AlB2-type ThAl2, +2.4% [0001] uniaxial strain, lateral dimensions fixed / LDA+SOC / density of electronic states g(E) within roughly 0.2 eV on either side of the Fermi level: 0.203 states/eV per atom / mean Fermi velocity ⟨vF⟩: 3.812 10⁵ m/s
TaMoCuAl5 [P4/mmm, No. 123], biaxial ε∥ = -2%, (001) plane / optB88-vdW / density of electronic states g(E) within roughly 0.2 eV on either side of the Fermi level: 0.335 states/eV per atom
HfTaC2 [P-4m2, No. 115] / vdW-DF / density of electronic states g(E) within roughly 0.2 eV on either side of the Fermi level: 0.347 states/eV per atom / mean Fermi velocity ⟨vF⟩: 5.736 10⁵ m/s / G_VRH: 68.42 GPa / E_Hill: 182.7 GPa / C11: 286.2 GPa / C12: 119.8 GPa [lab value: HfTaC2 (alloy, Fm-3m): Young's modulus = 523.8 GPa]
Zn3Bi2 [Pn-3m, No. 224] / LDA (VWN) (remark: doubtful) / density of electronic states g(E) within roughly 0.2 eV on either side of the Fermi level: 0.291 states/eV per atom
bcc Fe [Im-3m, No. 229] / LAK / density of electronic states g(E) within roughly 0.2 eV on either side of the Fermi level: 0.602 states/eV per atom / mean Fermi velocity ⟨vF⟩: 5.183 10⁵ m/s / spin polarisation in the vicinity of the Fermi level: -65.48 % / maximum local spin moment: 2.693 Bohr magnetons [lab value: ordered moment = 2.2 μB (for Fe, polarized neutron diffraction)]
WC-type NbN / MS2 / density of electronic states g(E) within roughly 0.2 eV on either side of the Fermi level: 0.095 states/eV per atom
TiAl [P-6m2, No. 187], biaxial ε∥ = +3%, (0001) plane / r2SCAN / density of electronic states g(E) within roughly 0.2 eV on either side of the Fermi level: 1.233 states/eV per atom / mean Fermi velocity ⟨vF⟩: 3.058 10⁵ m/s / strain energy: 16.66 meV atom⁻¹ / average in-plane stress (tensile positive): 5.399 GPa
Fe7Co [Im-3m, No. 229], biaxial ε∥ = -2.4%, (001) plane / PBEsol / density of electronic states g(E) within roughly 0.2 eV on either side of the Fermi level: 0.886 states/eV per atom / spin polarisation in the vicinity of the Fermi level: 28.95 % / maximum local spin moment: 2.310 Bohr magnetons / average in-plane stress (tensile positive): -7.361 GPa
MoPI [P-6m2], at 4 GPa / rev-vdW-DF2 / density of electronic states g(E) within roughly 0.2 eV on either side of the Fermi level: 0.684 states/eV per atom
ScCd [Pm-3m, No. 221], cell parameters taken from ScRu / PBEsol / density of electronic states g(E) within roughly 0.2 eV on either side of the Fermi level: 1.261 states/eV per atom / mean Fermi velocity ⟨vF⟩: 2.822 10⁵ m/s / Drude ħω_p (rms average over x, y and z): 4.796 eV / (ρλ)_avg over directions: 7.673 10⁻¹⁶ Ω m²
TaWTe4, isolated sheet, under an in-plane biaxial strain of +3% / PBEsol / density of electronic states g(E) within roughly 0.2 eV on either side of the Fermi level: 0.652 states/eV per atom / strain energy: 15.73 meV atom⁻¹ / average in-plane stress (tensile positive): 2.371 N/m
HfZrNbN3 [I4mm] / LDA (remark: doubtful: the average over energy may be far from the value at the Fermi level itself, and can even change the other way) / density of electronic states g(E) within roughly 0.2 eV on either side of the Fermi level: 0.323 states/eV per atom
HfCoNiSi2 [I-4m2] / PBE / density of electronic states g(E) within roughly 0.2 eV on either side of the Fermi level: 0.670 states/eV per atom / spin polarisation in the vicinity of the Fermi level: 6.59 % / maximum local spin moment: 0.318 Bohr magnetons
V4SSeTe6, isolated sheet / PBE+D3(BJ) / density of electronic states g(E) within roughly 0.2 eV on either side of the Fermi level: 0.635 states/eV per atom / spin polarisation in the vicinity of the Fermi level: -19.25 % / maximum local spin moment: 0.936 Bohr magnetons
eta-Cu2In [P63/mmc] / PBE / density of electronic states g(E) within roughly 0.2 eV on either side of the Fermi level: 0.183 states/eV per atom
Co3NiGe2Si2 [Pm, No. 6] / PBE / density of electronic states g(E) within roughly 0.2 eV on either side of the Fermi level: 0.372 states/eV per atom